First-principles data

Zr5GaSn2 [I4/mcm]
functional: DFT (PBEsol)
volume: 21 Å³/atom

CdZn4S5 [Cm], neutral sulfur-site vacancy (site 2 of 5), 30-site supercell
functional: evGW0@r2SCAN
calculated widest DOS gap near the Fermi level E_F: 3.211 eV
calculated E_LUMO − E_HOMO: 3.211 eV
experimental value: CdZn4S5 (alloy, F-43m): band gap = 3.25 eV (film, 190 nm, optical absorption)

Zn7S5SeTe [R3m], neutral zinc-site vacancy (site 1 of 7), 42 atoms per supercell, pure elements as reference
functional: DFT (PBEsol)
energy of formation: 3.1 eV

(001) ZnAs2 surface [P4_32_12], d_slab = 9.7 Å
functional: r2SCAN meta-GGA
surface formation energy: 0.4 J m-2

MgIrSn [P4/nmm]
functional: DFT (PBEsol)
K_0: 96 GPa

VNICl3, sheet
functional: DFT-LDA
E_vac − E_CBM: 5.4 eV

Be2Ge2PSb3 [C2]
functional: DFT (PBEsol)
K_0: 64 GPa

(010) Mg2PdAu6 surface [C2/m], d_slab = 5.9 Å
functional: r2SCAN+SOC
WF: 4.6 eV

Ti5Rh4Pd [P4/mmm]
functional: r2SCAN+D3(BJ)
density of states N(E) averaged over approximately E_F ± 0.2 eV: 1.120 states/eV per atom

HfAlC2 [P4/mmm], neutral C vacancy (next to 4 Al and 2 Hf), 32-atom cell
functional: HISS
density of states N(E) averaged over approximately E_F ± 0.4 eV: 0.297 states/eV per atom

Y4ScS4 [I4/m]
functional: DFT (PBEsol)
formation energy per atom: -1.9 eV per atom

CdZn7S8 [Pm], mercury dopant on a zinc site (site 4 of 7), on 1 of 14 sublattice sites
functional: HSE06 hybrid DFT
calculated widest DOS gap near the Fermi level E_F: 2.810 eV
calculated E_LUMO − E_HOMO: 2.810 eV

CoPt3Cu5 [Fmm2]
functional: DFT (PBEsol)
density of states N(E) averaged over approximately E_F ± 0.4 eV: 0.811 states/eV per atom
spin polarization near the Fermi level: -48.93 %
maximum site-projected spin moment: 1.813 μ_B
E_mix (ref. Co4Cu5 and Pt4Cu5, both I4/mmm): -18.91 meV per atom

Cu8Zn2GaGe [P-1]
functional: DFT (PBEsol)
density of states N(E) averaged over approximately E_F ± 0.4 eV: 0.267 states/eV per atom
E_mix (ref. Cu4ZnGa and Cu4ZnGe, both C2/m): 0.099 meV per atom

(001) Mg2Ni4C surface [I4_1/amd], d_slab = 5.6 Å
functional: DFT (PBEsol)
surface formation energy: 1.6 J m-2

(110) TiPt2Al surface [P4/mmm], d_slab = 4.0 Å
functional: DFT (PBEsol)
surface formation energy: 2.0 J m-2